Calculated properties

With r2SCAN, we obtain for Y3Pb [Pm-3m] a heat of formation of -0.38 eV per atom.

With HSEsol, we obtain for cubic Br6Cs2NaSb [Fm-3m] a heat of formation of -1.42 eV per atom.

Calculations on Ho2NiPt7 [P4/mmm] with r2SCAN yield a heat of formation of -0.90 eV per atom.

With LAK, we obtain for orthorhombic AlKSi [Pnma] a heat of formation of -0.03 eV per atom.

As measured, Sb2O3 (phase not stated) has a formation enthalpy of -699.61 kJ/mol, or -1.4502 eV/atom (298 K). With PBE, we obtain for Sb2O3 [P3221] a heat of formation of -1.08 eV per atom.

With r²SCAN+rVV10, we obtain for rhombohedral Bi2FeTe4 [R-3m] a heat of formation of -0.14 eV per atom.

Calculations on tetragonal potassium hexabromoiridate(IV) (K2IrBr6) [I4/m] with r²SCAN+rVV10 yield a heat of formation of -1.09 eV per atom.

With r2SCAN, we obtain for TaV2 [P63/mmc] a heat of formation of -0.14 eV per atom.

Calculations on triclinic cadmium pyroborate (Cd2B2O5) [P-1] with r²SCAN+rVV10 yield a heat of formation of -2.09 eV per atom.

Calculations on orthorhombic Cs3F5Sn [Amm2] with r2SCAN yield a heat of formation of -2.72 eV per atom.

In experiments on MgO (Fm-3m), the formation enthalpy is -601.6 kJ/mol (298 K, microcrystal). Calculations on cubic magnesium oxide (MgO) [F-43m] with r2SCAN yield a heat of formation of -2.82 eV per atom.

Experiment gives O3PbS2 (Pbca) a formation enthalpy of -150.1 kcal/mol (298 K). With PBE, we obtain for triclinic O3PbS2 [P-1] a heat of formation of -1.04 eV per atom.

With r2SCAN, we obtain for orthorhombic Ag2F7Rb [Pnma] a heat of formation of -1.60 eV per atom.

With r²SCAN+U, we obtain for melilite-type CoGe2O7Sr2 a heat of formation of -2.39 eV per atom.

With r2SCAN, we obtain for orthorhombic LuNi2Zr [Amm2] a heat of formation of -0.43 eV per atom.

Calculations on monoclinic CdCu2O4 [C2/m] with r²SCAN+rVV10 yield a heat of formation of -0.79 eV per atom.

Measurements on LiZnN (F-43m) find a formation enthalpy of -137 kJ/mol, or -0.475 eV/atom (powder, high-temperature oxide melt drop solution calorimetry). With r²SCAN+rVV10, we obtain for orthorhombic lithium zinc nitride (LiZnN) [Pnma] a heat of formation of -0.38 eV per atom.

In experiments on LaMnNi4 (P6/mmm), the formation enthalpy is -133.9 kJ/mol, or -0.2313 eV/atom (298 K). With r2SCAN, we obtain for LaMnNi4 [P63/mmc] a heat of formation of -0.23 eV per atom.

Calculations on tetragonal Na5NiS4 [I-42m] with BEEF-vdW yield a heat of formation of -0.70 eV per atom.

With r2SCAN, we obtain for orthorhombic CoK2O2 [P2_12_12_1] a heat of formation of -1.32 eV per atom.

With HSE06, we obtain for Ba2TiTeO6 [P4mm] a heat of formation of -2.48 eV per atom.

With r²SCAN+U+rVV10, we obtain for triclinic HKMn2O4 [P-1] a heat of formation of -1.80 eV per atom.

With r2SCAN, we obtain for SrZrCl6 [P-31c] a heat of formation of -2.37 eV per atom.

With r2SCAN, we obtain for BaMn2ThO6 [P4/mmm] a heat of formation of -2.90 eV per atom.